Computed values

When RbLiCrO4 in P63 is calculated with r²SCAN (remark: without LO-TO splitting), the highest zone-center phonon frequency is 991 cm-1.

When LaBiOS2 in P4/nmm is calculated with r²SCAN+rVV10 (remark: has imaginary modes; without LO-TO splitting), the highest zone-center phonon frequency is 505 cm-1.

In the lab, Lu2O3 (Ia-3) shows a highest zone-centre phonon of 612 cm⁻¹ (Raman). We ran r²SCAN on Lu2O3 (lutetium oxide) in Ia-3 (remark: without LO-TO splitting) and found that its highest zone-center phonon frequency is 615 cm-1.

We ran r²SCAN on Nb2Ti2C3 in C2/m (remark: without LO-TO splitting) and found that its highest zone-center phonon frequency is 689 cm-1.